With DFT (PBEsol), we obtain for CsHg$_2$GaTe$_4$ (space group I222) an electron effective mass of 0.21 electron masses.
With MACE-MPA-0 (machine-learned potential), we obtain for aluminium telluride (Al$_2$Te$_3$) (space group I4$_1$md) a volume of 36.3 Å³ per atom.
With DFT (PBEsol), we obtain for Cu$_7$Tl (space group Fm$\bar{3}$m) a volume of 12.8 Å³ per atom.
Calculations on Mn2HgGa (space group P4/mmm) with DFT (LDA) yield a density of states within about 0.2 eV of the Fermi level of 0.610 states/eV per atom, a mean Fermi velocity of 3.375 10⁵ m/s, a spin polarisation near the Fermi level of -29.76 % and a largest spin moment on one atom of 2.631 μB.
Calculations on MgTaPtAu (space group P4mm) with hybrid DFT (HSE06) yield a density of states within about 0.2 eV of the Fermi level of 0.373 states/eV per atom and a mean Fermi velocity of 7.355 10⁵ m/s.
Calculations on In$_2$GaB$_2$N$_5$ (space group R3m) with hybrid DFT (HSE06) yield a theoretical smallest direct gap of 1.584 eV.
Calculations on InGa2Al2P5 (space group C2221) with DFT (r2SCAN) yield an electron effective mass of 0.36 electron masses.
Calculations on In$_3$Ga$_2$P$_4$As (space group I$\bar{4}$m2) (external pressure of 6 GPa) with B1WC yield a theoretical smallest direct gap of 1.813 eV.
With DFT (r2SCAN), we obtain for VBAsO (space group P4/nmm) a lattice constant a of 3.566 Å, a lattice constant c of 8.707 Å, a density of 4.580 g/cm³ and a mean distance to the nearest neighbour of 2.088 Å.
Calculations on antimony(III) fluoride (SbF$_3$) (space group Fm$\bar{3}$m) with DFT (r2SCAN) yield a volume of 11.0 Å³ per atom. As measured, SbF3 (Ama2) has a volume of 16.76 Å³/atom (diffraction).
With PBEsol0, we obtain for NaIn$_4$I$_5$ (space group R$\bar{3}$m) (remark: without LO-TO splitting) a highest zone-center phonon of 143 cm⁻¹.
Calculations on Ca$_2$N$_2$Br (space group C2/c) ((010) biaxial strain, ε = -1%) with PET-MAD-S 1.6 (machine-learned potential) yield a volume of 18.0 Å³ per atom.
Calculations on CrCo (space group P$\bar{6}$m2) with DFT (r2SCAN) yield a volume of 10.6 Å³ per atom.
Calculations on NbRe$_2$S$_4$Se$_2$ (space group P3m1) with DFT (LDA) yield a density of states within about 0.2 eV of the Fermi level of 0.725 states/eV per atom.
With r2SCAN+rVV10, we obtain for FeIr$_8$ (space group I4/mmm) ((001) biaxial strain, ε = +3%) a theoretical band gap of 0.00 eV.
With DFT (PBEsol), we obtain for CaNi2GeSi (space group P4/nmm) a density of states within about 0.2 eV of the Fermi level of 0.525 states/eV per atom, a shear modulus (Hill average) of 46.83 GPa, a Young's modulus (Hill average) of 123.8 GPa, an elastic constant C11 of 184.4 GPa, an elastic constant C13 of 94.86 GPa and an elastic constant C33 of 173.3 GPa.